Simulation summary

1. TlPF6 (R-3m), -0.8% biaxial strain in the (0001) plane: optB88-vdW volume 15 Å³/atom; vs experiment: unstrained TlPF6 (Pa-3): volume = 15.64 Å³/atom (diffraction)
2. BNi2 (I4/mcm, #140): PET-OMAD-S (machine-learned potential) volume 8 Å³/atom; vs experiment: volume = 8.82 Å³/atom (diffraction)
3. Fe6GeZn (P4/mmm, #123), -1.6% (001) biaxial strain: SevenNet-0 (machine-learned potential) volume 12 Å³/atom
4. BaNi4Si4Sr3 (I4mm, #107), P = 3 GPa: N12 volume 19 Å³/atom